crystal & symmetry & system & functional & lattice constant a [Å] & lattice constant c [Å] & density [g/cm³] & mean distance to the nearest neighbour [Å] & shortest distance from Cl to its first shell of neighbours [Å] & longest distance from Cl to its first shell of neighbours [Å] & measured \\
\hline
CuBa2O2Cl & R-3m, no. 166 & -2% (0001) biaxial strain & GGA-PBEsol & 4.148 & 28.70 & 4.726 & 2.279 & 3.278 & 3.278 & unstrained CuBa2O2Cl (R-3m): a = 4.264, c = 28.57 Å (diffraction) \\